{"formula": "β-Ga2O3", "sg": "C2/m", "xc": "HSE06+D3", "energy of formation [eV per atom]": -2.02, "measured": "formation enthalpy = -1080 kJ/mol (298 K)"}
{"formula": "Sm2Mn3Sb4S12", "sg": "C2/m", "xc": "r²SCANh", "energy of formation [eV per atom]": -1.08}
{"formula": "manganese distannide", "sg": "I4/mcm", "xc": "optB86b-vdW", "energy of formation [eV per atom]": -0.01, "measured": "formation enthalpy = -27.4 kJ/mol (tetragonal, 298 K)"}
{"formula": "hafnium germanate", "sg": "I41/a", "xc": "optB86b-vdW", "energy of formation [eV per atom]": -2.77}
{"formula": "Ca5(BO3)3F", "sg": "Cm", "xc": "DFT-r2SCAN", "energy of formation [eV per atom]": -3.23}
{"formula": "Co3S4", "sg": "Fd-3m", "xc": "DFT-r2SCAN", "energy of formation [eV per atom]": -0.54, "measured": "formation enthalpy = -359 kJ/mol (cubic, 298 K)"}
{"formula": "pyrite-type osmium ditelluride", "xc": "DFT-PBE", "energy of formation [eV per atom]": -0.06}
{"formula": "marcasite FeTe2", "sg": "Pnnm", "xc": "BEEF-vdW", "energy of formation [eV per atom]": -0.09, "measured": "formation enthalpy = -17.2 kcal/mol (298 K)"}
{"formula": "BaSnS2", "sg": "P21/c", "xc": "HSE06, corrected for spin-orbit coupling", "energy of formation [eV per atom]": -1.42}
{"formula": "RbCuZrS3", "sg": "Cmcm", "xc": "DFT (LDA)", "energy of formation [eV per atom]": -1.37}
{"formula": "1T-tin disulfide", "xc": "PBE0", "energy of formation [eV per atom]": -0.44, "measured": "formation enthalpy = -153.5 kJ/mol (298 K)"}
{"formula": "europium oxysulfate", "sg": "C2/c", "xc": "B3LYP", "energy of formation [eV per atom]": -2.48}
{"formula": "ScAlO3 perovskite", "sg": "Pnma", "xc": "DFT-r2SCAN", "energy of formation [eV per atom]": -3.57}
{"formula": "2H-MoSe2", "sg": "P63/mmc", "xc": "DFT (LDA)", "energy of formation [eV per atom]": -0.73, "measured": "formation enthalpy = -234.4 kJ/mol (298 K, fluorine combustion calorimetry)"}
{"formula": "BeI2", "sg": "I41/acd", "xc": "RPBE", "remark": "it relaxed far from the starting structure", "energy of formation [eV per atom]": -0.58, "measured": "BeI2 (phase not stated): formation enthalpy = -192.5 kJ/mol (298.15 K)"}
{"formula": "lacunar spinel GaV4Se8", "sg": "F-43m", "xc": "rVV10", "energy of formation [eV per atom]": -0.69}
{"formula": "half-Heusler LiCdP", "sg": "F-43m", "xc": "MS2", "energy of formation [eV per atom]": -0.46}
{"formula": "BaMnO3", "sg": "P63mc", "xc": "rVV10", "energy of formation [eV per atom]": -2.53}
{"formula": "tiemannite (mercury selenide)", "xc": "PBE+D3", "energy of formation [eV per atom]": -0.17, "measured": "formation enthalpy = -59.5 kJ/mol (298 K)"}
{"formula": "silver pyrovanadate", "sg": "Pbca", "xc": "DFT-PBE", "remark": "it relaxed far from the starting structure", "energy of formation [eV per atom]": -1.32}
{"formula": "eulytite (bismuth orthosilicate)", "xc": "DFT-PBE", "energy of formation [eV per atom]": -2.00}
{"formula": "PrNi", "sg": "Cmcm", "xc": "revPBE", "energy of formation [eV per atom]": -0.29, "measured": "formation enthalpy = -56.19 kJ/mol, or -0.2912 eV/atom (powder, high-temperature direct synthesis calorimetry)"}
{"formula": "Ba5(BO3)3F", "sg": "Pnma", "xc": "DFT-HSE06", "energy of formation [eV per atom]": -3.00}
{"formula": "Pb4(BO3)2(SO4)", "sg": "P21/c", "xc": "revPBE", "energy of formation [eV per atom]": -1.54}